We ran PBEsol on Ir$_{8}$Re (I4/mmm) and found that its atomic volume is 14 Å3/atom.

When Cd$_{4}$SSe$_{2}$Te (Amm2) (pressurized to 2 GPa) is calculated with vdW-DF-cx, the atomic volume is 28 Å3/atom.

We ran MACE-MPA-0 (machine-learned potential) on Ag$_{3}$Au$_{3}$O$_{4}$ (R$\bar{3}$m) (uniaxial strain ε = +2.4% along [0001]) and found that its atomic volume is 18 Å3/atom.

When AgNOSi (Cmcm) is calculated with r2SCAN+rVV10, the atomic volume is 16 Å3/atom.

Measurements on Cs2AgBiCl6 (Fm-3m) find a volume of 31.43 Å³/atom (293 K, diffraction). We ran PBEsol on Cs2AgBiCl6 double perovskite (Fm-3m) and found that its atomic volume is 30 Å3/atom.

When LuCoNiAs2 (P4/nmm) is calculated with MACE-MPA-0 (machine-learned potential), the atomic volume is 15 Å3/atom.

When CdSSeSn (Pmm2) (pressurized to 2 GPa) is calculated with rVV10, the atomic volume is 24 Å3/atom.

When Li3CuI4 (Amm2) is calculated with r2SCAN, the atomic volume is 31 Å3/atom.

We ran PET-OMat-S (machine-learned potential) on Au$_{2}$Sn$_{3}$ (P6$_{3}$/mmc) and found that its atomic volume is 25 Å3/atom.

When ordered W$_{1.5}$Mo$_{1.5}$Pt (P$\bar{4}$m2) ((001) plane strained biaxially by -1.2%) is calculated with optPBE-vdW, the atomic volume is 16 Å3/atom.

Experimentally, SiC (24-layer polytype, R3m) has a volume of 10.37 Å³/atom (diffraction). When SiC (Cm) is calculated with PBEsol, the atomic volume is 11 Å3/atom.

We ran PET-OMat-S (machine-learned potential) on As$_{2}$Ba$_{3}$Si$_{2}$ (Immm) and found that its atomic volume is 31 Å3/atom.

When Hg$_{5}$S$_{2}$SeTe$_{2}$ (C2/m) is calculated with r2SCAN, the atomic volume is 25 Å3/atom.

When Ge$_{2}$Se$_{3}$Sn$_{4}$Te$_{3}$ (P2/m) ((001) plane strained biaxially by +1%) is calculated with PBEsol, the atomic volume is 27 Å3/atom.

When unstrained C6H4F8N2O6 (P-1) is measured, the volume is 11.69 Å³/atom (293 K, diffraction). We ran r2SCAN+D3(BJ) on C$_{6}$H$_{4}$F$_{8}$N$_{2}$O$_{6}$ (P$\bar{1}$) ((100) plane strained biaxially by -0.8%) and found that its atomic volume is 10 Å3/atom.

We ran PET-OMat-S (machine-learned potential) on Ga$_{3}$InP$_{2}$Sb$_{2}$ (Cmm2) (uniaxial strain ε = +1.5% along [100]) and found that its atomic volume is 27 Å3/atom.

When Pt$_{7}$W (I4/mmm) is calculated with r2SCAN, the atomic volume is 15 Å3/atom.

We ran PET-OMAD-S (machine-learned potential) on In$_{2}$Ni$_{3}$Se$_{2}$ shandite (uniaxial strain ε = -0.5% along [1$\bar{1}$00]) and found that its atomic volume is 17 Å3/atom.

When Fe$_{6}$Ge$_{6}$Mn (P6/mmm) (uniaxial strain ε = +2% along [11$\bar{2}$0]) is calculated with PBEsol, the atomic volume is 13 Å3/atom.

When CrGeO$_{4}$ (P$\bar{4}$2$_{1}$m) is calculated with r2SCAN, the atomic volume is 9 Å3/atom.

Experiment gives unstrained BiIn (P4/nmm) a volume of 29.88 Å³/atom (diffraction). When BiIn (P4/nmm) ((100) plane strained biaxially by -1.2%) is calculated with PBEsol, the atomic volume is 29 Å3/atom.

When C$_{3}$Ga$_{2}$Ta$_{5}$ (R$\bar{3}$m) is calculated with PET-OMat-S (machine-learned potential), the atomic volume is 14 Å3/atom.

When LaSiNbO6 (P-31c) is calculated with PBEsol, the atomic volume is 12 Å3/atom.

When Bi$_{3}$InS$_{6}$ (R3m) (pressurized to 0.5 GPa) is calculated with MACE-MPA-0+D3(BJ) (machine-learned potential), the atomic volume is 25 Å3/atom.

When CuHfSn$_{4}$ZnZr (Pmm2) is calculated with MACE-MPA-0 (machine-learned potential), the atomic volume is 21 Å3/atom.

When Ca$_{8}$Co (Fm$\bar{3}$m) (uniaxial strain ε = +0.75% along [110]) is calculated with HSE06, the atomic volume is 39 Å3/atom.

When TaV7 (I4/mmm) (at 4 GPa) is calculated with PBEsol, the atomic volume is 13 Å3/atom.

We ran PBEsol on CdCl$_{6}$CsY (P312) and found that its atomic volume is 34 Å3/atom.

When Cu$_{5}$Pd (P$\bar{6}$2m) is calculated with PBEsol, the atomic volume is 12 Å3/atom.

When K$_{2}$SSeTeZn$_{2}$ (Cm) is calculated with MACE-MPA-0 (machine-learned potential), the atomic volume is 29 Å3/atom.

When indium beta-alumina (Al$_{11}$InO$_{17}$) ((10$\bar{1}$0) plane strained biaxially by +2%) is calculated with PBEsol, the atomic volume is 11 Å3/atom.

When Ag$_{2}$MgMnO$_{4}$ (P2/m) is calculated with MACE-MPA-0 (machine-learned potential), the atomic volume is 12 Å3/atom.